Volume, by material and method

Rb2CrCl4 (I4/mmm): calculated: r2SCAN+rVV10 28.04 Å³/atom; r2SCAN+U+rVV10 28.19 Å³/atom; SevenNet-0 (machine-learned potential) 29.62 Å³/atom; HISS 29.78 Å³/atom; PBEsol 27.63 Å³/atom; MACE-MPA-0 (machine-learned potential) 29.68 Å³/atom; r²SCAN 28.85 Å³/atom; HSE06 30.11 Å³/atom | lab: 29.78 Å³/atom (diffraction)
ZnP2O6 (C2/c): calculated: PBEsol 11.42 Å³/atom; MACE-MPA-0 (machine-learned potential) 12.08 Å³/atom; PBE 12.03 Å³/atom; SevenNet-l3i5+D3(BJ) (machine-learned potential) 11.55 Å³/atom; PET-OMat-S (machine-learned potential) 11.96 Å³/atom; LDA 11.01 Å³/atom; RPBE 12.36 Å³/atom; SevenNet-0+D3(BJ) (machine-learned potential) 11.54 Å³/atom | lab: 11.31 Å³/atom (diffraction)
B1 LuSe: calculated: r2SCAN+D4 21.69 Å³/atom; LDA 20.8 Å³/atom; HSE06 22.2 Å³/atom; r²SCAN 22.02 Å³/atom; PBE 22.4 Å³/atom; SOGGA 21.24 Å³/atom; PBE+D3(BJ) 21.62 Å³/atom; PBEsol 21.37 Å³/atom | lab: 21.67 Å³/atom (diffraction)
C8H8O6Zn (C2/c): calculated: r2SCAN+rVV10 9.18 Å³/atom | lab: 9.61 Å³/atom (100 K, diffraction)
CsWCl6 (C2/c): calculated: r2SCAN+U 29.84 Å³/atom; PBE 32.59 Å³/atom; r²SCAN 29.65 Å³/atom; r2SCAN+U+rVV10 27.83 Å³/atom | lab: 28.68 Å³/atom (diffraction)
K3LuSi3O9 (Pmn21): calculated: r²SCAN 15.87 Å³/atom | lab: 16.55 Å³/atom (diffraction)
β-Rb2C2O4: calculated: HSE06 16.54 Å³/atom; r2SCAN+D3(BJ) 15.75 Å³/atom; r²SCAN 16.05 Å³/atom; PBEsol 15.9 Å³/atom; r2SCAN+rVV10 15.58 Å³/atom; SevenNet-0+D3(BJ) (machine-learned potential) 16.2 Å³/atom | lab: 16.09 Å³/atom (diffraction)
HoNiO3 perovskite (Pnma): calculated: PBE+U 10.86 Å³/atom; PBE 10.67 Å³/atom; r²SCAN 10.36 Å³/atom; r2SCAN+U 10.47 Å³/atom | lab: 10.60 Å³/atom (diffraction)